* AlO5Re (Cc, No. 9): r²SCAN calculated VBM–CBM gap 2.54 eV
* Cs2NaAsBr6 (Fm-3m): DD-RSH-CAM with spin-orbit coupling calculated VBM–CBM gap 4.21 eV
* NaZrNSe (Pmmn): HSE06 calculated VBM–CBM gap 2.04 eV
* AuGa8 (I4/mmm): r²SCAN calculated VBM–CBM gap 0.00 eV
* Mg2ZnO3 (P-3m1): HSE06 calculated VBM–CBM gap 4.97 eV
* Ga2Mg3O6 (C2/m, No. 12): HSE06 calculated VBM–CBM gap 5.40 eV
* AlGaO3 (R-3, No. 148): HSE06 calculated VBM–CBM gap 6.08 eV; vs experiment: AlGaO3 (alloy, R-3c): band gap = 6.45 eV (film, XPS energy-loss onset)
* CsPCl6 (R-3m): r2SCAN+rVV10 calculated VBM–CBM gap 1.57 eV
* Ba3O9RaTa2 (P63/m, No. 176): HSE06 calculated VBM–CBM gap 5.62 eV
* K2TlSbS3 (Cm): HSE06 calculated VBM–CBM gap 2.81 eV
* As2Cu3K3 (R-3m, No. 166): DD-r2SCANH with spin-orbit coupling calculated VBM–CBM gap 2.18 eV
* Li2GeSiO5 (Cm): HSE06 calculated VBM–CBM gap 5.46 eV
* CeLaO6Ta (P321, No. 150): DD-r2SCANH with spin-orbit coupling calculated VBM–CBM gap 4.23 eV
* NiAs-type chromium(II) selenide: HSE06 calculated VBM–CBM gap 0.00 eV
* MoO6Rb2Se (R3m, No. 160): r²SCAN calculated VBM–CBM gap 2.83 eV
* O6Sr2TeZn (Fm-3m, No. 225): HSE06 calculated VBM–CBM gap 3.32 eV; vs experiment: O6Sr2TeZn (C2/m): band gap = 4.14 eV (powder, 298 K, diffuse reflectance)
* mercurous bromide (I4/mmm, No. 139), start: r²SCAN: GW (G₀W₀@r2SCAN) calculated VBM–CBM gap 3.29 eV
* S7Y5 (C2/m, No. 12): r²SCAN calculated VBM–CBM gap 0.00 eV
* CsCo2TaS6 (P-31m): HSE06 calculated VBM–CBM gap 1.61 eV
* Li3TlP (P-3m1): r²SCAN calculated VBM–CBM gap 0.00 eV
* thallium gallium telluride (I4/mcm, No. 140): HSE06 calculated VBM–CBM gap 0.90 eV; vs experiment: band gap = 0.84 eV (thermal gap from electrical transport)
* AlBaPd (P213, No. 198): r²SCAN calculated VBM–CBM gap 0.00 eV
* sodium antimonite (C2/c, No. 15): DD-r2SCANH with spin-orbit coupling calculated VBM–CBM gap 3.23 eV
* thallium formate (C2/c, No. 15): r²SCAN calculated VBM–CBM gap 3.30 eV